First-principles data

- Ga<sub>2</sub>CdGeAs<sub>4</sub> (#121), in the CdGa<sub>2</sub>SnAs<sub>4</sub> lattice: LDA lowest optical phonon at the zone centre (negative if imaginary) 64.69 cm⁻¹
- hafnium molybdenum nickel silicide (HfMoNiSi<sub>2</sub>) (#119): PET-OMat-S (machine-learned potential) (remark: without LO-TO splitting) highest zone-center phonon frequency 492 cm⁻¹
- Heusler FeCo<sub>2</sub>Si: HSEsol volume 11 Å³ per atom
- AgGaTe<sub>2</sub> (silver gallium ditelluride) (#122), (110) in-plane biaxial strain of +3%: HSE06 lattice constant a 6.407 Å, lattice constant c 12.51 Å, density 5.606 g/cm³, mean distance to the nearest neighbour 2.700 Å, shortest distance from Te to its first shell of neighbours 2.661 Å, longest distance from Te to its first shell of neighbours 2.858 Å [lab value: unstrained AgGaTe2 (I-42d): a = 6.29, c = 11.95 Å (experiment); unstrained AgGaTe2 (chalcopyrite, I-42d): density = 6.05 g/cm³ (X-ray)]
- LiSb<sub>3</sub>O<sub>4</sub>Br<sub>2</sub> (#38): PBEsol volume 17 Å³ per atom
- Sc6Cu4AlIn (I4/mmm): LDA (remark: doubtful: it includes the strain energy of another functional's geometry) formation energy -0.3 eV per atom
- lanthanum palladium silicide (LaPdSi) (#187): vdW-DF-cx (remark: doubtful: it relaxed to a cell whose proportions differ from the given one's by over 8%) bulk modulus 87 GPa
- barium strontium indium oxide (BaSr<sub>2</sub>In<sub>4</sub>O<sub>9</sub>) (#155): r2SCAN mean electronic relative permittivity 4.120, long-wavelength refractive index (mean over directions) 2.030, birefringence (extraordinary less ordinary index) 0.037
- Ru-Ir compound RuIr<sub>3</sub> (#47): PET-MAD-S 1.6 (machine-learned potential) volume 14 Å³ per atom
- PdZr2 (I4/mcm): r2SCAN formation energy -0.5 eV per atom
- Mg-Mo-Au compound MgMoAu<sub>2</sub> (#123): BLYP (remark: doubtful) density of states within about 0.2 eV of the Fermi level 0.529 states/eV per atom
- Al<sub>2</sub>BaGe<sub>2</sub>O<sub>8</sub> (#147): SCAN (remark: doubtful) hole mass (harmonic mean over directions) 6.415 m_e
- Al<sub>4</sub>PAs<sub>2</sub>Sb (#111): HSE06 calculated band gap 1.3 eV
- cesium sodium hydride (Cs<sub>2</sub>Na<sub>3</sub>H<sub>5</sub>) (#12): r2SCAN lattice constant a 13.33 Å, lattice constant b 3.956 Å, lattice constant c 9.397 Å, density 2.741 g/cm³, mean distance to the nearest neighbour 2.481 Å, β of the conventional cell 123.8 °
- ScGaAl2N4 (Cmmm), +0.75% uniaxial strain along [100]: HSE06 calculated smallest direct gap 3.567 eV, energy relative to the unstrained cell 0.661 meV/atom, uniaxial stress, positive in tension 2.997 GPa
- BiMg<sub>4</sub>AsN<sub>6</sub> (#8): PBEsol (remark: doubtful) mean electronic relative permittivity 6.106, long-wavelength refractive index (mean over directions) 2.471
- hafnium titanium nitride (HfTi<sub>5</sub>N<sub>6</sub>) (#123): GFN1-xTB (tight binding) volume 9 Å³ per atom
- Hf-Hg compound Hf<sub>5</sub>Hg (#123): MACE-MPA-0 (machine-learned potential) formation energy 0.0 eV per atom
- Cd5SeTe4 (I-4): r2SCAN hole mass (harmonic mean over directions) 0.213 m_e
- Li2TeF6 (P-31m): rSCAN calculated band gap 4.6 eV
- hexagonal delafossite CuYO<sub>2</sub>, uniaxial strain ε = +0.8% along [0001]: DD-RSH-CAM calculated smallest direct gap 5.210 eV
- W-Rh-Al compound W<sub>2</sub>RhAl (#139): MACE-MPA-0 (machine-learned potential) (remark: doubtful: the cell is unstable against strain in DFT) elastic constant C11 199.9 GPa, elastic constant C12 275.7 GPa, elastic constant C13 172.0 GPa, elastic constant C33 306.3 GPa, elastic constant C44 99.15 GPa
- PtZr2S3Se3 (P3m1): r2SCAN+rVV10 formation energy -1.3 eV per atom
- TiRu7 (Fm-3m): MACE-MPA-0 (machine-learned potential) shear modulus (Hill average) 141.3 GPa, Young's modulus (Hill average) 362.1 GPa, elastic constant C11 410.0 GPa, elastic constant C12 208.5 GPa, elastic constant C44 177.3 GPa, Poisson's ratio (Hill average) 0.281
- hafnium titanium oxide (HfTiO<sub>6</sub>) (#6): LDA (remark: doubtful) mean electron effective mass 3.20 electron masses
- TaK<sub>3</sub>SeTe<sub>3</sub> (#160), uniaxial strain ε = +1.6% along [1-100]: PBEsol volume 36 Å³ per atom
- strontium hafnium vanadium oxide (SrHfV<sub>2</sub>O<sub>8</sub>) (#164): r2SCAN+D3(BJ) formation energy -3.1 eV per atom
- lanthanum cadmium copper silicide (La<sub>2</sub>CdCuSi<sub>2</sub>) (#187): MACE-MPA-0 (machine-learned potential) formation energy -0.5 eV per atom
- TiSiC<sub>2</sub> (#156): PET-MAD-S 1.6 (machine-learned potential) lowest optical phonon at the zone centre (negative if imaginary) 235.9 cm⁻¹
- CoPd3 (P4/mmm), +2% biaxial strain in the (001) plane, other dimensions held: HSE06 (remark: without LO-TO splitting) highest zone-center phonon frequency 223 cm⁻¹
- magnesium zinc mercury oxide (MgZnHgO<sub>3</sub>) (#10), uniaxial strain ε = +2% along [001]: PBEsol lowest optical phonon at the zone centre (negative if imaginary) 65.09 cm⁻¹
- TiNbSnC (P63mc): r2SCAN density 7.384 g/cm³, mean distance to the nearest neighbour 2.357 Å, lattice constant a 3.179 Å, lattice constant c 13.95 Å, mean distance from the Sn site to its 12 nearest neighbours 3.070 Å